We ran DFT (LDA) on a sheet of WSeS [C2/m] (3 layers) and found that its calculated band gap is 1.01 eV. When WSeS (P3m1) is measured, the optical gap is 1.84 eV (film, 1 layer, photoluminescence band centre).
When the (100) surface of TaAs [I41md] (6.9 Å film) is calculated with DFT-PBE, the calculated band gap is 0.00 eV.
We ran DFT-PBEsol on the monoclinic GeSiP2 (0 1 0) surface [Cm, monoclinic] (3.5 Å film) and found that its calculated band gap is 0.52 eV.
We ran DFT-HSE06 on beta-MoSi2 and found that its calculated band gap is 0.57 eV.
When the (010) surface of In2AlAs3 [Imm2] (18.9 Å film) is calculated with DFT (LDA), the calculated band gap is 0.66 eV.
We ran DFT-PBEsol on the full-Heusler CrCo2Si (1 1 0) surface (7.9 Å film) and found that its calculated band gap is 0.00 eV.
When rhombohedral BaSrTi2O6 [R3m, rhombohedral] is calculated with revPBE, the calculated band gap is 2.31 eV. As measured, Ba0.5Sr0.5TiO3 (alloy, Pm-3m) has an optical gap of 3.05 eV (film, spin-coated at 5500 rpm on Si(100), annealed 850 C, reflectance Tauc plot).
When cubic ZnS is calculated with DFT-PBE, the calculated band gap is 2.25 eV. Measurements on ZnS (F-43m) find a band gap of 3.6 eV (sphalerite, at Γ).
We ran DFT-r2SCAN on tetragonal perovskite SrHfO3 and found that its calculated band gap is 4.71 eV. Measurements on SrHfO3 (cubic perovskite, Pm-3m) find a band gap of 6.1 eV.
We ran RPBE on the (110) surface of Mg3ZnS4 [P4/mmm] (10.2 Å film) and found that its calculated band gap is 1.86 eV.
When the tetragonal YSc2N3 (1 1 0) surface [I4/mmm, tetragonal] (6.9 Å film) is calculated with AM05 (remark: doubtful: the gap is so narrow that the bands may be crossed or inverted), the calculated band gap is 0.02 eV.
When a two-dimensional (2D) nanosheet of hexagonal GaS [P-6m2, hexagonal] (4 layers) is calculated with DFT (LDA), the calculated band gap is 1.60 eV. In experiments on GaS (hexagonal layered, P63/mmc), the optical gap is 3.02 eV (few layers, film, 2 layers, UV-visible absorption spectroscopy).
We ran DFT-PBEsol on PdAuIn8 [C222] and found that its calculated band gap is 0.00 eV.
We ran MS2 on monoclinic PbGeSi [C2, monoclinic] and found that its calculated band gap is 0.00 eV.
We ran revPBE on the (100) surface of IrCo2 [Immm] (6.4 Å film) (remark: doubtful) and found that its calculated band gap is 0.00 eV.
When the (101) surface of HfO2 [P42/nmc] (11.9 Å film) is calculated with DFT-HSE06, the calculated band gap is 5.86 eV. Experiment gives bulk HfO2 (phase not stated) a band gap of 5.8 eV (approximate value).
When a two-dimensional (2D) nanosheet of Ge3Bi3Sb2AsSe12 is calculated with DFT-PBEsol, the calculated band gap is 0.00 eV.
We ran DFT (LDA) on zinc-blende CdSe [F-43m, cubic] and found that its calculated band gap is 0.32 eV. In the lab, it shows a band gap of 1.7 eV (sphalerite, 300 K, direct).
When monoclinic HfSeTe [P2/m, monoclinic] is calculated with LAK, the calculated band gap is 0.00 eV.
When the tetragonal MnNi2 (1 1 0) surface [I4/mmm, tetragonal] (3.7 Å film) is calculated with DFT-PBE, the calculated band gap is 0.00 eV.
When the orthorhombic In2Al3P5 (1 0 0) surface [Imm2, orthorhombic] (6.0 Å film) is calculated with DFT-HSE06, the calculated band gap is 1.24 eV.
We ran DFT-r2SCAN on a two-dimensional (2D) nanosheet of monoclinic AgInI4 [P2/m, monoclinic] (3 layers) and found that its calculated band gap is 0.80 eV.
When zinc-blende AlP is calculated with PBE0@PBE, the calculated band gap is 2.95 eV. In experiments on AlP (F-43m), the band gap is 2.45 eV (300 K, indirect).
We ran HSE06@PBE on CdTe and found that its calculated band gap is 1.50 eV. Experiment gives it a band gap of 1.45 eV (bulk).
We ran rev-vdW-DF2 on the monoclinic YSc4N5 (1 0 0) surface [C2/m, monoclinic] (14.1 Å film) and found that its calculated band gap is 0.29 eV.
We ran HSE06@PBE on the (1 0 0) face of low cristobalite (SiO2) (10.2 Å film) and found that its calculated band gap is 4.14 eV. Experimentally, bulk SiO2 (quartz, P3121) has a band gap of 9.0 eV (approximate).
We ran DFT (LDA) on monoclinic YGaInN3 [Cm, monoclinic] and found that its calculated band gap is 1.79 eV.
When orthorhombic CsBaI3 [Pnma, orthorhombic] is calculated with DFT-r2SCAN, the calculated band gap is 4.18 eV.
When a two-dimensional (2D) nanosheet of monoclinic ZrSnSSe3 [Cm, monoclinic] (2 layers) is calculated with PBE+D3(BJ), the calculated band gap is 0.63 eV.
We ran HSE06@PBE on the rhombohedral PbSnSSe (11-20) surface [R3m, rhombohedral] (6.3 Å film) and found that its calculated band gap is 0.63 eV.
When the rhombohedral SnSi3 (11-20) surface [R3m, rhombohedral] (8.1 Å film, hydrogen-capped) is calculated with HSE06@PBE, the calculated band gap is 1.76 eV.
We ran HSE06@PBE on the M'-YTaO4 (0 1 0) surface [P2/c, monoclinic] (10.8 Å film) and found that its calculated band gap is 6.07 eV. As measured, YTaO4 (P2/c) has an optical gap of 5.1 eV (at an unstated temperature, from absorption and luminescence, on a powder).